First-principles data

compound & method & shear modulus (VRH average) [GPa] & Hill Young's modulus EH [GPa] & elastic constant C11 [GPa] & elastic constant C12 [GPa] & elastic constant C44 [GPa] & Poisson's ratio νH in the Hill approximation & lab value \\
\hline
zinc-blende cadmium telluride & PET-OMAD-S (machine-learned potential) & 13.57 & 36.66 & 51.54 & 35.43 & 19.25 & 0.350 & shear modulus 14.2 GPa, Young's modulus 36.52 GPa (cubic), C11 53.6 GPa (300 K), C12 37.4 GPa (zinc blende, 298 K), C44 20.2 GPa (at room temperature, on a single crystal), Poisson's ratio 0.41 (zincblende) \\